First-principles data

Formula  Space group  System  Method  Remark  Result  experimental value
rhombohedral potassium niobium oxide  -  +4.5% [112̄0] uniaxial strain, lateral dimensions fixed  r²SCAN+rVV10  -  calculated band gap 2.82 eV  -
Ru₅Si₄Ta  P4/mmm  at p = 8 GPa  r²SCAN+SOC  -  average volume per atom 12.6 A^3/atom  -
BaFeO₆SrTa  F4̄3m  -  AK13  not the ground state  calculated band gap 1.03 eV  -
Cu₂Sc₃Zn  P4/mmm  ε_[110] = +0.5%, uniaxial  DFT (PBEsol)  -  wavenumber of the lowest-lying optical phonon at the Brillouin zone centre (negative if imaginary) 102.5 cm^-1  -
Ag2CdGeSeTe3  Cm  -  SG4  -  wavenumber of the lowest-lying optical phonon at the Brillouin zone centre (negative if imaginary) 22.97 cm^-1  -
BeS₄Zn₃  R3m  -  r2SCAN meta-GGA  -  calculated smallest direct gap 3.172 eV  -
In₅NP₄  R3m  ε_[0001] = -3%, uniaxial  SevenNet-0 (machine-learned potential)  -  E_strain 6.021 meV atom⁻¹; uniaxial stress (tension positive) -2.681 GPa  -
Ir₃MoTi₄  I4/mmm  -  DFT (PBEsol)  -  calculated band gap 0.00 eV  -
AsCdCs₂MgP  I2₁2₁2₁  -  DFT (PBEsol)  -  ΔE_f -0.55 eV/atom  -
AsF₆NiRb  P3  -  HSE06 hybrid DFT  without LO-TO splitting  highest phonon wavenumber at q = 0 (without LO–TO splitting) 522 cm^-1  -
Pb₆SSe₅  C2/m  (100)-plane biaxial strain: +0.5%  r2SCAN meta-GGA  -  average volume per atom 29.1 A^3/atom  -
Zr3MoPt2  P4/mmm  -  PET-OMat-S (machine-learned potential)  -  ΔE_f -0.69 eV/atom  -
HgPb₂S₆Sn₃  C2/m  -  SevenNet-l3i5 (machine-learned potential)  -  wavenumber of the lowest-lying optical phonon at the Brillouin zone centre (negative if imaginary) 28.20 cm^-1  -
ScZr5  P-62m  -  TM  -  ΔE_f -0.02 eV/atom  -
MgCd3SSe3  R3m  -  DFT (PBEsol)  -  ΔE_f -0.74 eV/atom  -
MgZr  P-3m1  -  AM05  -  average volume per atom 22.6 A^3/atom  -
Ba2SrO3  Immm  -  r2SCAN meta-GGA  -  average volume per atom 19.9 A^3/atom  -
In₂Rh₃Sc₂  R3̄m  -  N12  -  ΔE_f -0.69 eV/atom  -
AsGaIn₂Sb₂  Imm2  -  PET-MAD-S 1.6 (machine-learned potential)  -  ΔE_f -0.25 eV/atom  -
S₃Se₃Sn₄  P2/m  -  rVV10  -  ΔE_f -0.43 eV/atom  -
wolframite-type magnesium molybdate  P2/c  -  r²SCAN+D3(BJ)  -  average volume per atom 10.8 A^3/atom  MgMoO4 (C2/m): volume = 13.23 Å³/atom (293 K, diffraction)
Ge3Sn3C2  Cm  -  PET-OMat-S (machine-learned potential)  without LO-TO splitting  highest phonon wavenumber at q = 0 (without LO–TO splitting) 569 cm^-1  -
GeSi2C2Sn  P3m1  +5.4% shear strain between [1-100] and [11-20]  r2SCAN meta-GGA  -  density of states within about 0.2 eV of the Fermi energy 0.121 states/eV per atom; isotropically averaged Drude plasma energy 2.651 eV; ρ × λ (directional average) 43.24 10⁻¹⁶ Ω m²; E_strain 10.70 meV atom⁻¹; shear stress τ 3.849 GPa  -
LaPSc  I4/mmm  -  HSE06 hybrid DFT  doubtful: it includes the strain energy of another functional's geometry  ΔE_f -1.17 eV/atom  -